Computed values

At the DFT-LDA level, Hf2TiMoSi4 (Pmmm) shows an average DOS within approximately ±0.2 eV of the Fermi level of 0.628 states/eV per atom. At the DFT (PBEsol) level, ordered Zr0.25Ti0.75Si2 (Amm2) (remark: doubtful: it includes the strain energy of another functional's geometry) shows an enthalpy of formation of -0.67 eV atom⁻¹. As measured, HfFe2 (Fd-3m) at ambient pressure has a saturation moment per atom of 1.12 μB (4.2 K, saturation magnetization). According to DFT (PBEsol), C14 HfFe2 (P6_3/mmc) (at 15 GPa) has a net magnetization of 0.78 μ_B/atom. According to rev-vdW-DF2, PHF2 (P212121) (-1% biaxial strain in the (001) plane) (remark: doubtful) has a hole effective mass mh* harmonically averaged over directions of 1.478 m_e. Experimentally, GaP (F-43m) has a band gap of 2.2 eV. According to HSE06@PBE, zinc-blende GaP (F-43m) has a theoretical bandgap energy of 2.30 eV. At the DFT (PBE) level, L12 Ni3Fe (remark: doubtful) shows a mean Fermi speed of 3.317 10⁵ m/s. According to DFT-LDA, CdBe5S3Te3 (P3m1) has an enthalpy of formation of -0.56 eV atom⁻¹. According to r2SCAN meta-GGA, LaYAl2O6 (R32) (+0.75% (10-10) biaxial strain) has a volume of 10.7 Å³/atom. According to DFT (PBEsol), LuTeF (R-3m) (remark: without LO-TO splitting) has a highest-frequency Γ mode without LO–TO splitting of 428 cm-1. At the PBE+D3(BJ) level, ordered WS1.5Te0.5 (Pmc2_1) shows a hole effective mass mh* harmonically averaged over directions of 0.834 m_e, a shear modulus (VRH average) of 44.99 GPa, a modulus of elasticity (Hill average) of 107.4 GPa and a Poisson's ratio (Voigt–Reuss–Hill average) of 0.194. At the MACE-MPA-0 (machine-learned potential) level, Nb6ZnSn (Pm-3) shows a volume of 18.2 Å³/atom. At the DFT (PBE) level, YSc6InN8 (Pmm2) (+1.5% (001) biaxial strain) (remark: doubtful: the gap is so narrow that the bands may be inverted) shows a hole effective mass mh* harmonically averaged over directions of 0.404 m_e.